DFT results

Crystal & Space group & System & lab value & Method & Mean atomic volume [Å3/atom] \\
\hline
AuGa3 & Pm-3n & - & - & SevenNet-l3i5 (machine-learned potential) & 19 \\
InGa3AlAs5 & C2 & C2 ordered phase, 50% dissimilar pairs & - & MACE-MPA-0 (machine-learned potential) & 25 \\
ordered Zr0.5Ti0.5O2 & Pmmm & +1% uniaxial strain parallel to [001] & - & PET-MAD-S 1.6 (machine-learned potential) & 12 \\
AgCrSe2 & R3m & - & volume 20.66 Å³/atom (4 K, diffraction) & PET-OMat-S (machine-learned potential) & 22 \\
PbHfO2S & Pmm2 & at 12 GPa & - & PBE & 16 \\
InGa3N2As2 & Pm & +2.25% (001) biaxial strain & - & PET-MAD-S 1.6 (machine-learned potential) & 18 \\
GeBiSbSe4 & I-4m2 & - & - & PBEsol & 26 \\
KCdI3 & Pm-3m & - & - & r²SCAN & 42 \\
TiGa8 & I4/mmm & - & - & PET-OMAD-S (machine-learned potential) & 17 \\
Zr2HfCN2 & P3m1 & - & - & r²SCAN & 12 \\
Fe4Co3Mn & Cmmm & - & - & r²SCAN & 12 \\
ZrNi2 & Fd-3m & - & volume 13.84 Å³/atom (diffraction) & r²SCAN & 14 \\